Computed values

ordered Zn0.75Cd0.25Te (space group P-43m, #215) by LDA => calculated E_g^dir 1.085 eV
6H-SiC, +1.2% biaxial strain in the (11-20) plane by HSE06@PBE => calculated E_g^dir 4.112 eV [experiment: unstrained SiC (cubic, F-43m): smallest direct gap 6.0 eV (300 K)]
ordered Na0.5Li0.5CuO2 (space group P-1, #2), +1.5% biaxial strain in the (010) plane, other dimensions held by PBE (remark: doubtful) => calculated E_g^dir 0.703 eV
Cd2HgS3 (space group P3m1, #156) by B3LYP => calculated E_g^dir 1.572 eV
MgZn3S4 (space group Pm) by HSE06@PBE => calculated E_g^dir 3.590 eV [experiment: Zn0.75Mg0.25S (alloy, P63mc): band gap 3.95 eV (film, 300 K, optical transmission)]
HfSSe (space group P3m1, #156), -3.6% biaxial strain in the (0001) plane, other dimensions held by HSE06 (remark: doubtful: the step to a band edge, which was taken from another method's bands, may not hold here) => calculated E_g^dir 1.804 eV
HfZr2TiSe8 (space group Amm2) by TASK => calculated E_g^dir 1.068 eV
ordered Al0.25Ga0.75P (space group P-43m, #215), +2.4% biaxial strain in the (001) plane by HSE06@PBE => calculated E_g^dir 1.990 eV
Mg5ZnO6 (space group P31m, #157), at 10 GPa by PBE => calculated E_g^dir 3.433 eV
K3PBr6 (space group Fm-3m, #225), at 1 GPa by r2SCAN => calculated E_g^dir 2.792 eV
wurtzite MgTe (space group P6_3mc, #186), -4.5% biaxial strain in the (0001) plane by GW (G₀W₀@PBE) => calculated E_g^dir 3.535 eV [experiment: unstrained MgTe (β, wurtzite, P63mc): band gap 3.49 eV (direct)]
LiNbS3 (space group R-3, #148), -1.5% uniaxial strain along [1-100] by WC => calculated E_g^dir 1.039 eV
MoS2, nanosheet, -0.8% uniaxial strain in its plane, at right angles to a shortest lattice vector by LDA => calculated E_g^dir 1.923 eV
LaBiAl2O6 (space group I-42m, #121) by PBE0@PBE => calculated E_g^dir 4.817 eV
W2Se3S, sheet, +4.8% biaxial strain in its plane by GFN1-xTB (tight binding) => calculated E_g^dir 1.426 eV
BaMgTe2O7 (space group Ama2, #40), +1.5% uniaxial strain along [100] by PBEsol => calculated E_g^dir 2.056 eV
tetragonal WO3 (space group P4/nmm, #129), -1.5% biaxial strain in the (110) plane by HSE06@PBE => calculated E_g^dir 2.207 eV [experiment: unstrained WO3 (P21/c): smallest direct gap 3.5 eV (direct optical gap, photoelectrochemical)]
InBP2 (space group R3m), +2.4% biaxial strain in the (0001) plane, other dimensions held by r2SCAN => calculated E_g^dir 0.358 eV
defect chalcopyrite ZnGa2S4, -0.5% uniaxial strain along [100] by PBEsol => calculated E_g^dir 2.352 eV
Sr2ZrSnO6 (space group Amm2, #38) by HSEsol => calculated E_g^dir 4.686 eV
Pb2SnTe4 (space group Ama2) by PBE0@PBE => calculated E_g^dir 1.838 eV
ordered CdSe0.5Te0.5 (space group P-4m2, #115) by PBE => calculated E_g^dir 0.513 eV
BN (space group F-43m), +2.4% uniaxial strain along [110], other dimensions held by HSE06 => calculated E_g^dir 10.10 eV [experiment: BN (hexagonal layered, P63/mmc): smallest direct gap 6.36 eV (film, 300 K, photocurrent excitation spectroscopy)]
AlB2N3 (space group Fmm2, #42) by HSE06@PBE => calculated E_g^dir 4.933 eV
SiZrO4 (space group P-4m2, #115), at 3 GPa by PBE0@PBE => calculated E_g^dir 4.754 eV
Sn2S3Se (space group Pmc21), +1% uniaxial strain along [010] by PBE+D3(BJ) => calculated E_g^dir 0.872 eV
ordered ZnSe0.25Te0.75 (space group I-42m, #121) by HSE06 => calculated E_g^dir 2.099 eV
In4Ga2P3As3 (space group Cm, #8) by LDA (remark: doubtful: the gap is so narrow that the bands may be crossed or inverted) => calculated E_g^dir 0.015 eV
ordered Cd0.5Zn0.5S0.5Se0.5 (space group P3m1, #156) by GLLB-SC => calculated E_g^dir 1.793 eV [experiment: Cd0.5Zn0.5S0.5Se0.5 (wurtzite, P63mc): band gap 2.45 eV (film, 300 K, optical transmission)]
ordered MgIn0.5Al1.5O4 (space group Cm, #8), on the lattice of Cd2InAl3O8 by SCAN => calculated E_g^dir 3.264 eV
ordered Zr0.5Hf0.25Ti0.25O2 (space group P1, #1), +1% biaxial strain in the (100) plane by GW (G₀W₀@PBEsol) => calculated E_g^dir 4.816 eV
LaY3N4 (space group Cmmm, #65), +2% biaxial strain in the (001) plane, other dimensions held by WC (remark: doubtful: the gap is so narrow that the bands may be crossed or inverted) => calculated E_g^dir 0.155 eV